Formula & Space group & System & measured & Method & Remark & Result \\
\hline
Au₂Cs₄SbP & No. 38 & - & - & PET-OMat-S (machine-learned potential) & - & volume 40.6 Å³/atom \\
LiSrP & No. 194 & lattice parameters set to SrLiAs values & - & HSE06 & - & calculated smallest direct gap 2.146 eV \\
Al₆NiTi & No. 5 & - & - & r2SCAN & - & lattice constant a 8.828 Å; lattice constant b 11.62 Å; lattice constant c 7.652 Å; density 3.777 g/cm³; mean distance to the nearest neighbour 2.677 Å; β of the conventional cell 115.5 ° \\
Mn₆Hf₂B & No. 225 & - & - & vdW-DF2 & - & net moment 1.20 μB/atom \\
PtAg5 & P-62m & - & - & EAM (force field) & - & lowest optical phonon at the zone centre (negative if imaginary) 66.50 cm⁻¹ \\
InAu₄Sb₃ & No. 65 & under biaxial strain of +0.75% in the (010) plane & - & BEEF-vdW & - & density of states within about 0.2 eV of the Fermi level 0.501 states/eV per atom; energy relative to the unstrained cell 1.057 meV/atom; mean in-plane stress, positive in tension 0.928 GPa \\
CoLiCs₂I₆ & No. 164 & - & - & PBEsol & - & volume 36.6 Å³/atom \\
Al₃Pd₂RhY₂La & No. 38 & - & - & MACE-MPA-0 (machine-learned potential) & - & bulk modulus 78 GPa \\
Ag₂Au₄Y & No. 139 & - & - & PET-MAD-S 1.6 (machine-learned potential) & - & elastic constant C44 15.50 GPa; Poisson's ratio (Hill average) 0.392; longitudinal speed of sound in a polycrystal 3.276 km/s; transverse speed of sound in a polycrystal 1.379 km/s; elastic Debye temperature 172.6 K \\
CoMnTi₄ & No. 65 & - & - & r2SCAN & - & energy of formation -0.13 eV/atom \\
Ta₂B & No. 140 & under biaxial strain of +4.5% in the (001) plane & - & PET-OMAD-S (machine-learned potential) & - & energy relative to the unstrained cell 68.95 meV/atom; mean in-plane stress, positive in tension 17.89 GPa \\
VTiO₄ & No. 26 & lattice parameters set to NbVO₄ values & - & r2SCAN & - & net moment 0.17 μB/atom \\
ordered SnSe₀.₄Te₀.₆ & No. 71 & - & - & HSE06 & - & calculated band gap 0.00 eV \\
Ag₂ScNaCl₆ & No. 146 & P = 1.5 GPa & - & optPBE-vdW & - & calculated band gap 3.03 eV \\
TiAlLiSe₄ & No. 82 & - & - & PBEsol & - & calculated smallest direct gap 1.598 eV \\
Ga5AlN2As4 & Cm & - & - & r2SCAN & - & volume 18.4 Å³/atom \\
FeCo₃ & No. 59 & - & - & EAM (force field) & - & volume 11.2 Å³/atom \\
ZnSnS3 & R-3 & - & - & MACE-MPA-0 (machine-learned potential) & - & bulk modulus 29 GPa \\
ZrV₂S₄Te₂ & No. 164 & - & - & r2SCAN+rVV10 & - & energy of formation -1.13 eV/atom \\
PtV₃B₄ & No. 47 & under biaxial strain of +1.5% in the (001) plane & - & r2SCAN & - & longest distance from Pt to its first shell of neighbours 2.247 Å; strain normal to the (001) plane -1.235 % \\
Al₃NiPt₂Hf₃ & No. 189 & +2.4% strain applied along the [0001] axis & - & MS-PBEl & doubtful: the k-mesh, or the interpolation on it, may be too coarse & energy relative to the unstrained cell 1.840 meV/atom; uniaxial stress, positive in tension 0.570 GPa \\
NbAg₂CuS₃Te & No. 9 & - & - & PBEsol & - & volume 24.7 Å³/atom \\
PbCu₆ & No. 166 & - & - & LDA & - & density of states within about 0.2 eV of the Fermi level 0.304 states/eV per atom \\
C₆H₄BBrO₂ & No. 15 & under biaxial strain of -0.75% in the (001) plane & unstrained C6H4BBrO2 (C2/c): volume = 12.09 Å³/atom (120 K, diffraction) & rVV10 & - & volume 11.4 Å³/atom \\
Mo3WSe8 & Pm & - & - & MACE-MPA-0+D3(BJ) (machine-learned potential) & - & volume 20.3 Å³/atom \\
Al₂PtRhFe₂Ti₂ & No. 115 & - & - & HSE06 & - & calculated band gap 0.00 eV \\
rutile SnO₂ & No. 136 & - & - & MS-B86bl & - & energy relative to the Pbcn structure -20.13 meV/atom \\
IrRu₅ & No. 65 & - & - & PBEsol & - & volume 13.5 Å³/atom \\
VTiN₂ & No. 166 & under biaxial strain of -0.75% in the (0001) plane & - & PBEsol+DMFT & - & largest lasting moment of a d shell in the paramagnet 0.654 μB; largest instantaneous moment of a d shell 1.893 μB; mass enhancement of the quasiparticles 1.682 \\
Mg2NiGaO6 & R3 & on the lattice of Mg2PtGaO6 & - & r2SCAN & - & spin polarisation near the Fermi level -98.07 %; largest spin moment on one atom 0.194 μB \\
Ag₆Au₂Sb & No. 71 & - & - & r2SCAN+SOC & doubtful: it includes the strain energy of another functional's geometry & energy of formation 0.01 eV/atom \\
Sr2CaNi3O6 & Fmmm & - & - & PBE+U & - & calculated gap between filled and empty bands at the mesh's k-points, which can be wider than the band gap (0 if under 0.1 eV) 1.93 eV \\